Simulation summary

| Formula | Space group | Case | Theory | Remark | Result | lab value |
|---|---|---|---|---|---|---|
| Ti4IrRh | P4/mmm, #123 | - | MACE-MPA-0 (machine-learned potential) | - | minimum optical phonon frequency ω_min at the Γ point (imaginary modes negative) 95.41 1/cm | - |
| Li2TlPO4 | I-42m | - | SevenNet-l3i5+D3(BJ) (machine-learned potential) | - | bulk modulus 61 GPa | - |
| Heusler MnFe2Si | - | -1.5% strain applied along the [001] axis | DFT-HSE06 | - | magnetic moment per atom 2.39 μ_B/atom | unstrained MnFe2Si (Fm-3m): saturation moment per atom 0.65 μB (magnetization) |
| BaMgAu2V2O8 | P-3, #147 | - | DFT-r2SCAN | - | cell volume per atom 13.8 Å^3/atom | - |
| Rb2CdO2 | I4/mmm, #139 | - | MACE-MPA-0 (machine-learned potential) | - | cell volume per atom 26.3 Å^3/atom | - |
| Hf2IrCo3 | R-3m | - | DFT-r2SCAN | - | magnetic moment per atom 0.67 μ_B/atom | - |
| InHSe | P-1, #2 | - | r2SCAN+D3(BJ) | without LO-TO splitting | top zone-centre optical mode 4354 1/cm | - |
| Au2HgGeTe4 | I-42m, #121 | - | DFT-PBEsol | - | electronic DOS in a window of about ±0.2 eV centered on the Fermi energy 0.171 states/eV per atom; shear modulus (VRH average) 14.68 GPa; isotropic Young's modulus in the Voigt–Reuss–Hill (VRH) scheme 40.31 GPa; elastic modulus C11 66.32 GPa; elastic modulus C12 46.81 GPa; elastic modulus C13 47.73 GPa | - |